Crystal; Space group; Case; Method; Remark; Result; measured
rhombohedral GdGa₃O₆; No. 146; -; LDA+U; -; largest spin moment on one atom 6.861 μB; -
trigonal BaHfAs₂O₈; No. 147; -; rMS-RPBEl; -; mean electron effective mass 0.54 electron masses; -
orthorhombic HfPdSi; No. 62; -; DFT (r2SCAN); -; "shear modulus (Hill average) 102.1 GPa; Young's modulus (Hill average) 258.4 GPa; Poisson's ratio (Hill average) 0.265; longitudinal speed of sound in a polycrystal 5.429 km/s; transverse speed of sound in a polycrystal 3.070 km/s; elastic Debye temperature 403.5 K"; -
cubic NiZnAs; No. 216; -; DFT (LDA); -; lowest optical phonon at the zone centre (negative if imaginary) 173.8 cm⁻¹; -
MnRh2Al3; P4/mmm; +1.5% biaxial strain in the (001) plane; DFT-PBEsol; -; net magnetic moment 0.26 μB per atom; -
trigonal CdZn₂Te₃; No. 157; -; PET-OMat-S (machine-learned potential); -; volume 31.7 Å³ per atom; -
zinc-blende gallium mononitride; -; pressure: 6 GPa; TASK; -; theoretical band gap 2.93 eV; GaN (zincblende, F-43m) at ambient pressure: band gap 3.3 eV (0 K, direct)
tetragonal CuNi₄Zn₅; No. 123; -; LAK; doubtful: it includes the strain energy of another functional's geometry; formation energy -0.15 eV per atom; -
hexagonal ScRbO₂; No. 194; -; MACE-MPA-0 (machine-learned potential); -; formation energy -2.54 eV per atom; -
trigonal MgCd₂SeTe₂; No. 156; -; hybrid DFT (HSE06); -; volume 32.4 Å³ per atom; -
tetragonal selenious anhydride; No. 92; -; MS-B86bl; -; volume 16.8 Å³ per atom; SeO2 (P42/mbc): volume 14.75 Å³/atom (286 K, diffraction)
orthorhombic TiMo₂Sn; No. 40; -; revTPSS; -; density of states within about 0.2 eV of the Fermi level 0.561 states/eV per atom; -
alpha-elemental boron; -; uniaxial strain ∥ [11-20]: +1.5%; optB88-vdW; -; theoretical band gap 1.70 eV; unstrained B (phase not stated): band gap 1.5 eV (0 K)
monoclinic SnSSe; No. 11; -; rev-vdW-DF2; -; lowest optical phonon at the zone centre (negative if imaginary) 61.04 cm⁻¹; -
1T-HfS2; P-3m1; +3.6% shear strain between [1-100] and [11-20]; r2SCAN+D3(BJ); -; "energy relative to the unstrained cell 5.659 meV/atom; shear stress 2.272 GPa"; -
TaMo6; R-3m; -2% biaxial strain in the (0001) plane; DFT-PBEsol; -; "density of states within about 0.2 eV of the Fermi level 0.492 states/eV per atom; energy relative to the unstrained cell 16.46 meV/atom; mean in-plane stress, positive in tension -8.598 GPa"; -